Q: What does PET-MAD-S 1.6 (machine-learned potential) give for V2Cu3Ir3 (P-6m2)?
A: The shear modulus (Hill average) is 109.4 GPa, the Young's modulus (Hill average) is 282.8 GPa, the elastic constant C11 is 405.3 GPa, the elastic constant C12 is 158.6 GPa, the elastic constant C13 is 126.4 GPa and the elastic constant C33 is 414.3 GPa.

Task: estimate the HSE12s result for Cu3Au-type MnPt₃.
Answer: lowest optical phonon at the zone centre (negative if imaginary) 120.4 cm⁻¹

Q: What does DFT (PBEsol) give for CrIr₃ (Pm-3m, no. 221)?
A: The magnetic moment is 0.27 μB per atom.

Task: estimate the DFT (PBEsol) result for RuCoNiAl₃ (P4mm, no. 99) (-1% equibiaxial strain in (001)).
Answer: energy relative to the unstrained cell 2.502 meV/atom and mean in-plane stress, positive in tension -3.454 GPa

Q: What does hybrid DFT (HSE06) give for Al₅PAs₄ (Imm2, no. 44)?
A: The calculated smallest direct gap is 2.113 eV.

Q: What does DFT (r2SCAN) give for InAl₃Sb₄ (I-42m, no. 121)?
A: The lattice constant a is 6.268 Å, the lattice constant c is 12.52 Å, the density is 4.609 g/cm³, the mean distance to the nearest neighbour is 2.692 Å, the shortest distance from In to its first shell of neighbours is 2.820 Å and the longest distance from In to its first shell of neighbours is 2.820 Å.

Task: estimate the GAM result for L12 CoPt₃.
Answer: volume 14.9 Å³ per atom
In experiments on it, the volume is 14.06 Å³/atom (diffraction).

Q: What does hybrid DFT (HSE06) give for Ti₂VCu (P4₂/mmc, no. 131) (constrained to the Ti₂VAu lattice)?
A: The density of states within about 0.2 eV of the Fermi level is 0.709 states/eV per atom.

Q: What does rVV10 give for VZr₂S₃Se₃ (P3m1, no. 156)?
A: The bulk modulus is 38 GPa.

Task: estimate the HISS+SOC result for NbVN₂ (P3m1, no. 156).
Answer: density of states within about 0.2 eV of the Fermi level 0.157 states/eV per atom and mean Fermi velocity 5.629 10⁵ m/s

Task: estimate the PET-MAD-S 1.6 (machine-learned potential) result for Mg₃Hg₂Se₅ (I-4m2, no. 119).
Answer: volume 27.7 Å³ per atom

Task: estimate the DFT-LDA result for Zn₂STe (P-4m2, no. 115) (-1.6% [001] uniaxial strain).
Answer: volume 22.6 Å³ per atom